DFT results

When Mg₃Sb₂As₂P₂ in P4̄2m, #111 (m/n superlattice, m = 2, n = 2) is calculated with vdW-DF-cx, the density of states N(E) averaged over approximately EF ± 0.4 eV is 0.267 states/eV per atom.
When a sheet of InGaSTe is calculated with r2SCAN+D3(BJ)-ATM, the E_f is -0.5 eV per atom.
When HgZnSSe in P3m1, #156 is calculated with PBEsol, the E_f is -0.4 eV per atom.
When Sr₂MgZnF₈ in P4/mmm, #123 (m/n superlattice, m = 2, n = 2) is calculated with r2SCAN+SOC (remark: doubtful: it includes the strain energy of another functional's geometry), the E_f is -3.5 eV per atom.
We ran PBE on RbLaZr₂O₆ in Amm2, #38 and found that its E_f is -3.2 eV per atom.
When Pb₂Sn₂SeSTe₂ in Pm, #6 (m/n superlattice, m = 1, n = 1) is calculated with PBE, the mass density is 6.820 g/cm³, the mean nearest-neighbour distance is 3.023 Å, the a is 7.670 Å, the unit cell dimension b is 4.424 Å, the cell length c is 7.741 Å and the cell angle beta (conventional cell) is 109.3 deg.
When a nanosheet of PtSSe (bilayer, 180° twist, Se on top of Pt) is calculated with LDA (remark: doubtful), the EA is 5.6 eV.
When a nanosheet of tin(IV) sulfide (SnS₂) (bilayer, 180° twist, S on top of Sn) is calculated with PBE+D3(BJ), the ionization potential (IP) is 6.7 eV.
We ran HSE06@PBE on H₂CaCdO₂Cl₂ in P3m1, #156 (m/n superlattice, m = 2, n = 2) and found that its calculated Eg is 4.3 eV.
We ran LDA on a nanosheet of molybdenum(IV) sulfide (MoS₂) (bilayer, parallel stacking, S above a hollow site) (remark: doubtful) and found that its EA is 4.2 eV.
We ran MACE-MPA-0 (machine-learned potential) on PdNiGe2 in Pmn21 and found that its E_f is -0.3 eV per atom.
When rutile TiO2 in P42/mnm is calculated with PET-OMat-S (machine-learned potential), the atomic volume is 11 Å3/atom. Experiment gives it a volume of 10.39 Å³/atom (diffraction).